thortveitite-type Sc2Si2O7 (110) (5.0 Å film) was studied in AM05, where its conduction band minimum below the vacuum level equals 3.01 eV. Within DFT-LDA, LaAuSb2 (100) (P4/nmm) (4.4 Å film) (remark: doubtful) is found to have a work function Φ of 4.37 eV. Within rSCAN, a 2D sheet of 4H-SnS2 (4 layers) is found to have a calculated smallest valence-to-conduction band gap at the same k-point of 1.962 eV. Experiment gives bulk SnS2 (CdI2 type, P-3m1) a smallest direct gap of 2.88 eV (single crystal, forbidden direct transitions, optical absorption). The point defect C_{N} (site 1 of 2) in β-Si3N4 (P63/m) (1 in 24) was studied in DFT (PBEsol), where its M_tot per cell equals 1 μ_B and its largest local spin magnetic moment μ_spin equals 0.364 μ_B. Within r2SCAN meta-GGA, the point defect Va_{Ag}[0] (next to 3 Br and 3 Cl) in Ag2LiCl2Br (P3m1) (24-atom cell) (remark: doubtful: the moment doesn't fit the electron count, so bands are partly filled on this k-mesh) is found to have a calculated maximum gap around the Fermi energy of 2.452 eV and a calculated highest occupied to lowest unoccupied eigenvalue gap of 0.000 eV. Sc2InGaAl2N6 (C2) was studied in DFT (PBE), where its hole eff. mass (directional harmonic avg.) equals 0.539 m_e and its excess enthalpy over a mechanical mixture of Imm2 ScInAlN3 and Imm2 ScGaAlN3 equals 8.064 meV/atom. Within PBEsol+D3, Si3Ge3N8 (R-3m) is found to have a hole eff. mass (directional harmonic avg.) of 0.648 m_e. Within PET-OMat-S (machine-learned potential), MgCuAg (Imma) is found to have a bulk modulus B0 of 78 GPa. MnFeCo (100) (I4mm) (7.0 Å film) was studied in DFT (PBEsol), where its N(E) within ~0.2 eV of EF equals 1.230 states/eV per atom and its degree of spin polarisation around EF equals -3.48 %. Li2GeO3 (Cmc21) was studied in DFT (PBEsol), where its cell length a equals 9.616 Å, its b equals 5.464 Å, its cell parameter along the c axis equals 4.852 Å, its ρ_calc equals 3.505 g/cc, its nearest-neighbor distance averaged over all atoms equals 1.809 Å and its minimum atomic pair distance r_min equals 1.722 Å. When it is measured, a = 9.634, b = 5.481, c = 4.843 Å (diffraction, on the paper's own axes) and the density is 3.5 g/cm³ (single crystal, 293 K, ultrasonic velocity). A 2D sheet of MoSeS (C2/m) (1 layer) was studied in PBE+D3(BJ), where its formation energy per atom equals -0.75 eV per atom. beta-Ge3N4 (P63/m) was studied in PBE+D3 (remark: doubtful: it includes the strain energy of another functional's geometry), where its formation energy per atom equals 0.00 eV per atom. Measurements on Ge3N4 (phase not stated) find a formation enthalpy of -65.3 kJ/mol (298 K). Within r2SCAN meta-GGA, As substituting for Ge (site 3 of 7) in Ge7Si9 (P3m1) (4.76% As) is found to have a cell length a of 3.906 Å, a cell parameter along the c axis of 25.72 Å, a ⟨dNN⟩ (dopant site, 4-fold coordination) of 2.455 Å and a relative change in volume per atom of 0.186 %. A 2D sheet of Fe2SeTe (P4/nmm) (2 layers) was studied in PBE+D3(BJ), where its work function Φ equals 4.72 eV. Within DFT (PBE), the point defect Va_{I}[0] in a sheet of YCI (24-atom cell, from the pure elements) (remark: doubtful: it includes the strain energy of another functional's geometry) is found to have a defect formation energy of 2.62 eV. NiRu3Si8 (Pm-3m) was studied in DFT (PBE) (remark: doubtful), where its N(E) within ~0.4 eV of EF equals 0.476 states/eV per atom. The point defect W_{i}[0] in WO3 (P4/mmm) (under -0.5% of biaxial strain in the (001) plane, 32-atom cell, W-rich) was studied in DFT (PBEsol) (remark: doubtful), where its defect formation energy equals 3.21 eV. Sc4AlInN6 (010) (Cmmm) (13.4 Å film) was studied in RPBE, where its ionisation energy equals 3.63 eV. Within PET-OMAD-S (machine-learned potential), Li3YBi2 (P-3m1) is found to have a volume of 22.0 Å3/atom. Within LDA (VWN), a 2D sheet of 2H-WS2 (2 layers) is found to have a calculated band gap Eg of 1.38 eV. When WS2 (monolayer 1H, P63/mmc) is measured, the optical gap is 2.1 eV (monolayer, 78 K, photoluminescence). Within PBE0@PBE, the (10-10) surface of 2H-SiC (P63mc) (5.3 Å film, hydrogen-capped) is found to have an ionisation energy of 6.06 eV. Al6As5P (010) (Cm) (18.1 Å film) was studied in DFT (PBE), where its surface energy per unit area equals 0.72 J m⁻². Within PBE+D3(BJ), the point defect H_{i}[0] in WMoSe3Te (P3m1) (24-atom cell) is found to have a largest host-atom relaxation distance of 0.048 Å. Within DFT (PBE), the point defect Va_{O}[0] in MgZn3O4 (I-42m) (32-atom cell) is found to have a calculated maximum gap around the Fermi energy of 1.309 eV and a calculated highest occupied to lowest unoccupied eigenvalue gap of 1.309 eV. When MgZn3O4 (alloy, P63mc) is measured, the band gap is 3.83 eV (film, optical absorption). A (110)-oriented film of GaSb (about 11 Å thick) was studied in DFT (PBE), where its cell length a equals 4.394 Å, its b equals 6.215 Å, its nearest-neighbor distance averaged over all atoms equals 2.676 Å and its vertical distance between the top and bottom atoms equals 9.297 Å. Ag6Pb6Au2BiSb (Amm2) was studied in DFT (PBEsol), where its mean Bi–neighbor distance (6 nearest neighbors) equals 3.243 Å. InAlO3 (R32) was studied in DFT (PBEsol), where its calculated band gap Eg equals 2.35 eV. Within vdW-DF-cx, BPC2 (P2221) is found to have a calculated smallest valence-to-conduction band gap at the same k-point of 0.732 eV. CdSnO3 (001) (C2/m) (21.6 Å film) was studied in DFT (PBEsol) (remark: doubtful: it includes the strain energy of another functional's geometry), where its surface energy per unit area equals 1.00 J m⁻². Within RPBE, dhcp Pd (P63/mmc) is found to have a N(E) within ~0.2 eV of EF of 2.120 states/eV per atom and an average band velocity magnitude at EF of 2.370 10⁵ m/s. WSSe (P-3m1) was studied in HSE06@PBE, where its calculated band gap Eg equals 1.16 eV. When WSSe (P3m1) is measured, the optical gap is 1.84 eV (film, 1 layer, photoluminescence band centre). The (001) face of lautite (CuAsS) (8.0 Å film) was studied in r2SCAN meta-GGA, where its work function Φ equals 5.00 eV.